Calculated properties

elpasolite InNaCs2Cl6 by B3LYP → theoretical smallest direct gap 4.885 eV; vs experimental value: optical gap = 4.9 eV (powder, UV-vis absorption)
ordered AlP0.5As0.5 (space group P3m1, No. 156) by GW (G0W0@LDA) → theoretical smallest direct gap 2.340 eV
CdZn3O4 (space group Amm2), +4.5% biaxial strain in the (001) plane by GW (G0W0@PBE) → theoretical smallest direct gap 0.773 eV; vs experimental value: CdZn3O4 (alloy, P63mc): band gap = 2.46 eV (film, near-band-edge luminescence)
wurtzite BN, (0001)-plane biaxial strain: +0.75% by GW (G0W0@PBE) → theoretical smallest direct gap 10.16 eV; vs experimental value: BN (hexagonal layered, P63/mmc): smallest direct gap = 6.36 eV (film, 300 K, photocurrent excitation spectroscopy)
aluminum indium tungsten oxide (Al5InWO12) (space group P1, No. 1), (001)-plane biaxial strain: +1% by DFT-PBEsol → theoretical smallest direct gap 2.961 eV
ordered Sn0.25Si0.75O2 (space group Immm, No. 71), (010)-plane biaxial strain: -1.5% by hybrid DFT (HSE06) → theoretical smallest direct gap 5.939 eV
tin strontium zirconium oxide (SnSrZr2O6) (space group Amm2, No. 38) by HSE06@PBE → theoretical smallest direct gap 4.611 eV
AlBN2 (space group P3m1, No. 156) by GW (G0W0@PBE) → theoretical smallest direct gap 6.460 eV
MgZn5O6 (space group P3m1), +2% biaxial strain in the (0001) plane by PBE0@PBE → theoretical smallest direct gap 3.409 eV
α-NaOH (space group Cmcm, No. 63) by HSE06@PBE → theoretical smallest direct gap 4.579 eV
cubic perovskite CdCsF3, (111)-plane biaxial strain: +2% by HSE06@PBE → theoretical smallest direct gap 6.124 eV
barium tin titanium oxide (Ba3SnTi2O9) (space group P4/mmm, No. 123), P = 8 GPa by DFT-PBE → theoretical smallest direct gap 2.049 eV
Sn3N4 (space group I-43d) by DFT-PBEsol → theoretical smallest direct gap 0.306 eV; vs experimental value: Sn3N4 (Fd-3m): band gap = 1.6 eV (powder, soft X-ray absorption and emission spectroscopy)
B2NP (space group R3m), -1% biaxial strain in the (0001) plane by B3LYP → theoretical smallest direct gap 2.985 eV
ordered Ge0.5Si0.5O2 (space group P-6m2, No. 187) by hybrid DFT (HSE06) → theoretical smallest direct gap 6.210 eV
cubic Li3Bi (space group Fm-3m) by hybrid DFT (HSE06) → theoretical smallest direct gap 1.715 eV